DFT results

compound & symmetry & case & method & remark & result & measured \\
\hline
51R-SiC & - & +1.5% uniaxial strain along [0001] & MACE-MPA-0 (machine-learned potential) & - & volume 10.7 Å³ per atom & unstrained SiC (51-layer polytype, R3m): volume 10.34 Å³/atom (diffraction) \\
GeSi3O8 & P321 & P321 order with 12% unlike pairs & rigid-ion Morse (force field) & - & energy relative to the P3 ordering 1.384 meV/atom & - \\
nickel iridium zinc silicide NiIrZnSi & F-43m & at 6 GPa & DFT (PBE) & without LO-TO splitting & ω_max(Γ) 280 cm-1 & - \\
Al-Cu compound AlCu & P4/mmm & - & DFT (PBE) & - & density of states within about 0.2 eV of the Fermi energy 0.335 states/eV per atom & - \\
B2 CoFe & Pm-3m & - & PET-OMat-S (machine-learned potential) & - & volume 11.5 Å³ per atom & volume 11.66 Å³/atom (diffraction) \\
barium zirconium titanium oxide Ba2ZrTiO6 & P4/mmm & - & PW91 & doubtful & hole conductivity effective mass (directional harmonic mean) 1.212 m_0 & - \\
Sc2Ge2Se5 & P-3m1 & - & DFT-LDA & - & calculated band gap 0.71 eV & - \\
Mn-Ni-Sn compound Mn5Ni8Sn3 & R-3m & - & DFT (PBE) & - & formation energy per atom -0.12 eV atom⁻¹ & - \\
titanium germanide TiGe & F-43m & on the lattice of SnGe & hybrid DFT (HSE06) & - & calculated band gap 0.85 eV & - \\
Pb2Ge2SeTe3 & Pmmm & - & MACE-MPA-0 (machine-learned potential) & - & formation energy per atom -0.24 eV atom⁻¹ & - \\
lanthanum ruthenium manganese oxide La2RuMnO6 & Fm-3m & - & DFT (r2SCAN) & - & magnetization M 0.46 μB/atom & - \\
tantalum tungsten titanium oxide Ta2WTiO8 & Pm & - & MACE-MPA-0 (machine-learned potential) & doubtful: it relaxed to a cell whose proportions differ from the given one's by over 8% & volume 12.1 Å³ per atom & - \\
MoSSe & Cm & -3.6% biaxial strain in the (100) plane & PBE+D3(BJ) & - & calculated minimum direct energy gap 0.964 eV & - \\
CrAsS4 & - & nanosheet & SCAN & not the ground state & largest local magnetic moment (spin contribution) 2.909 Bohr magnetons & - \\
WMo3Se2Te6 & P3m1 & -0.75% uniaxial strain along [0001] & rVV10 & - & lattice parameter along the a axis 3.538 Å; c-axis lattice parameter 27.76 Å; density ρ 7.702 g/cm3; average distance from each atom to its closest neighbor 2.705 Å; min. W–1NN distance 2.605 Å; longest W bond length in the first coordination shell 2.764 Å & - \\
Hg2SeTe & P3m1 & - & PET-OMat-S (machine-learned potential) & - & volume 33.9 Å³ per atom & - \\